Computed values

## InBP2 [P3m1]
GGA-PBEsol results
electronic DOS in a window of about ±0.2 eV centered on the Fermi energy: 0.141 states/eV per atom

## LaZn5 [P6/mmm]
r²SCAN results
remark: doubtful: it includes the strain energy of another functional's geometry
formation energy from the elements: -0.34 eV atom⁻¹
measured: formation enthalpy -188.4 kJ/mol (powder, 298 K, solution calorimetry in liquid tin)

## tin monoxide [Pmn2_1], atomically thin sheet, 2-layer
PBE+D3(BJ) results
cleaving energy: 0.41 J/m^2

## K5Cl3Br2 [C2/m], S substituting for Cl (site 2 of 2), 11.1% S
GGA-PBE results
remark: doubtful
largest single-site spin moment (m_max): 0.504 Bohr magnetons

## Rh2O3(II)-type indium oxide(100) slab, 12.0 Å thick film
GGA-PBEsol results
ionization potential (IP): 5.92 eV
measured: In2O3 (Ia-3): ionisation energy 8.15 eV

## cadmium telluride(110) slab, 9.4 Å thick film
LDA results
calculated band gap: 1.21 eV
measured: bulk CdTe (zincblende, F-43m): band gap 1.56 eV (300 K)

## tetragonal scheelite bismuth vanadate [I4_1/a]
PET-OMat-S (machine-learned potential) results
volume: 13.2 Å^3/atom
measured: BiVO4 (Pbcn): volume 13.46 Å³/atom (diffraction)

## Ca2P(10-11) slab [R-3m], 14.2 Å thick film
r²SCAN results
vacuum work function: 2.54 eV

## TiTaO4 [I-4m2]
GGA-PBE results
volume: 12.7 Å^3/atom

## Ti5NbRu6 [I4/mmm], neutral titanium-site vacancy (V(Ti)) (site 2 of 3), simulation box of 24 atoms
r²SCAN results
mean radial displacement of the defect's first coordination shell (positive outward): 0.014 Å
maximum displacement of a host atom from its unrelaxed position: 0.118 Å

## BaCu [P63/mmc], (10-10) surface, 7.7 Å film
r²SCAN results
electronic DOS in a window of about ±0.2 eV centered on the Fermi energy: 0.720 states/eV per atom

## CsAgF3 [I4/mcm]
GGA-PBEsol results
electronic DOS in a window of about ±0.4 eV centered on the Fermi energy: 0.244 states/eV per atom

## ZrSeTe [P3m1]
PBE+D3(BJ) results
volume: 26.5 Å^3/atom

## HfSnS2Se2 [P2/m]
PBE+D3(BJ) results
a: 5.893 Å
length of lattice vector b: 3.705 Å
lattice parameter c: 6.471 Å
density: 6.104 g/cc
average nearest-neighbor distance ⟨dNN⟩: 2.601 Å
conventional unit cell angle β: 91.65 degrees

## beta-lithium aluminide(110) slab [Fd-3m], 6.7 Å thick film
LDA results
vacuum work function: 4.21 eV

## CoAuSi2 [Pmn2_1]
r²SCAN results
electronic DOS in a window of about ±0.2 eV centered on the Fermi energy: 0.322 states/eV per atom

## TaNbN2 [Pmm2], O substituting for N (next to 4 Nb and 2 Ta), 1 in 16
GGA-PBEsol results
energy of substitution: -0.72 eV

## Zr2Ga(100) slab [I4/mcm], 13.2 Å thick film
optB88-vdW results
remark: doubtful: it includes the strain energy of another functional's geometry
surface energy γ: 2.20 J/m^2

## SnGe2Si3C6 [P-62m]
LDA results
reciprocal of the direction-averaged inverse hole effective mass: 0.512 m₀
highest zone-center phonon frequency of the computed cell: 1034 1/cm

## AgAl [R-3m], (11-20) surface, 10.2 Å film
GGA-PBEsol results
average nearest-neighbor distance ⟨dNN⟩: 2.721 Å
slab thickness between the outermost nuclei: 8.613 Å
minimum interatomic distance: 2.683 Å

## AlInO3 [R3c], (11-20) surface, 10.4 Å film
GGA-PBE results
ionization potential (IP): 6.59 eV

## Hf4C3N [Cmmm], boron incorporated on the nitrogen sublattice (B(N)), 1/4 substitution
GGA-PBEsol results
energy of substitution: 3.26 eV

## ReAg2Cl6 [R-3], atomically thin sheet, 1 ML
rev-vdW-DF2 results
cleaving energy: 0.26 J/m^2

## CoAl2(11-20) slab [P-3m1], 5.5 Å thick film
LDA results
remark: doubtful
vacuum work function: 4.41 eV